Simulation summary

Task: estimate the PBEsol0 result for Ge$_{8}$LiN$_{12}$Na$_{3}$ (Cm).
Answer: calculated band gap 4.7 eV

Q: What does DFT-PBE give for a (11-20)-oriented surface of InP$_{3}$Sb$_{2}$ (P-6m2) (4.7-Å-thick slab)?
A: The work function is 4.7 eV.

Q: What does DFT-PBE give for RhRu (R-3m)?
A: The calculated band gap is 0.0 eV.

Q: What does DFT (LDA) give for the (001) surface of InNbO4 (P2/c) (10.3 Å film)?
A: The surface energy is 1.6 J/m2.

Q: What does DFT-PBEsol give for a (110)-oriented surface of cubic NZr (4.8-Å-thick slab)?
A: The density of states within about 0.2 eV of the Fermi level is 0.572 states/eV per atom.

Task: estimate the DFT-PBEsol result for Fe substituting for Pt in A15 Nb3Pt (Pm-3n) (12.5% Fe).
Answer: density of states within about 0.4 eV of the Fermi level 1.000 states/eV per atom, spin polarisation near the Fermi level 2.16 %, net spin moment of the cell 0.349 μB and largest spin moment on one atom 0.885 μB

Q: What does DFT-PBEsol give for a (11-20)-oriented surface of AsO$_{6}$PbSb (P312) (5.2-Å-thick slab)?
A: The electron affinity is 3.6 eV.

Task: estimate the DFT (LDA) result for a neutral Mo vacancy (V$_\text{Mo}$) (site 3 of 4) in Mo$_{4}$S$_{4}$Se$_{3}$Te (P3m1) (36-atom supercell, referenced to the pure elements) (remark: doubtful: it includes the strain energy of another functional's geometry).
Answer: defect formation energy 5.9 eV

Task: estimate the DFT-PBEsol result for neutral antisite S on the Se sublattice (S$_\text{Se}$) in Pb$_{2}$S$_{3}$SeSn$_{2}$ (P1) (32-atom supercell, referenced to the pure elements).
Answer: defect formation energy -0.1 eV

Task: estimate the DFT-PBE result for Na3SbSe2S2 (Fmm2).
Answer: energy of formation -0.8 eV/atom

Task: estimate the DFT-PBEsol result for a (001) film of Co (about 14 Å thick, with Ni for the outermost Co).
Answer: net moment 1.4 μB/atom

Q: What does DFT-PBEsol give for a (100)-oriented surface of MoSi2-type PdTi$_{2}$ (I4/mmm) (4.6-Å-thick slab)?
A: The surface energy is 2.4 J/m2.

Measurements on the (001) surface of O2Ti (P42/mnm) find an ionisation energy of 7.36 eV (single crystal, (001) face, photoelectron spectroscopy).
Q: What does DFT-PBE give for a (001)-oriented surface of rutile (O$_{2}$Ti) (5.8-Å-thick slab)?
A: The ionization energy is 6.7 eV.

Q: What does PET-OMat-S (machine-learned potential) give for In2PSb (P3m1)?
A: The elastic constant C44 is 13.44 GPa, the Poisson's ratio (Hill average) is 0.315, the Vickers hardness (empirical estimate) is 2.817 GPa, the longitudinal speed of sound in a polycrystal is 3.694 km/s, the transverse speed of sound in a polycrystal is 1.921 km/s and the elastic Debye temperature is 202.8 K.

Task: estimate the DFT-PBEsol result for CoFe$_{4}$ (C2/c).
Answer: energy of formation 0.0 eV/atom

Task: estimate the rSCAN result for a neutral P interstitial in GaP (I-4m2) (under +1.2% of biaxial strain in the (001) plane, 32-atom cell, P-rich) (remark: doubtful: it includes the strain energy of another functional's geometry).
Answer: defect formation energy 4.0 eV

Experimentally, FK (Fm-3m) has an ionisation energy of 10.44 eV (photoelectric threshold).
Task: estimate the DFT-PBE result for a (001)-oriented surface of rocksalt FK (8.1-Å-thick slab).
Answer: ionization energy 6.0 eV

Measurements on BaO3Ti (perovskite) find a band gap of 3.2 eV (approximate, undoped).
Q: What does DFT-PBEsol give for a P atom occupying an O lattice site (P$_\text{O}$) (next to 2 Ti) in orthorhombic BaO$_{3}$Ti (site fraction 1/18) (remark: doubtful)?
A: The calculated widest gap near the Fermi level is 0.713 eV.

Q: What does optB88-vdW give for a (100)-oriented surface of T′-phase CuLa$_{2}$O$_{4}$ (5.9-Å-thick slab) (remark: doubtful: it includes the strain energy of another functional's geometry)?
A: The surface energy is 1.2 J/m2.

Q: What does RPBE give for a slab cut parallel to the (001) plane of MnP (thickness of about 9 Å, with substitution of the outermost P by As)?
A: The net moment is 1.0 μB/atom.

Q: What does SCAN give for the neutral S self-interstitial (S$_\text{i}$) in CdPbSSe (R3m) (28-atom supercell, referenced to the pure elements) (remark: doubtful: it includes the strain energy of another functional's geometry)?
A: The defect formation energy is 1.2 eV.

Task: estimate the vdW-DF result for a two-dimensional (2D) nanosheet of InTe (R3m) (thickness 1 layer).
Answer: ionization energy 5.4 eV

Task: estimate the DFT-PBE result for WC-type CMo.
Answer: density of states within about 0.2 eV of the Fermi level 0.213 states/eV per atom and mean Fermi velocity 5.598 10⁵ m/s

Task: estimate the rVV10 result for a two-dimensional (2D) nanosheet of 1T-CrTe$_{2}$ (thickness 1 layer).
Answer: net moment 0.8 μB/atom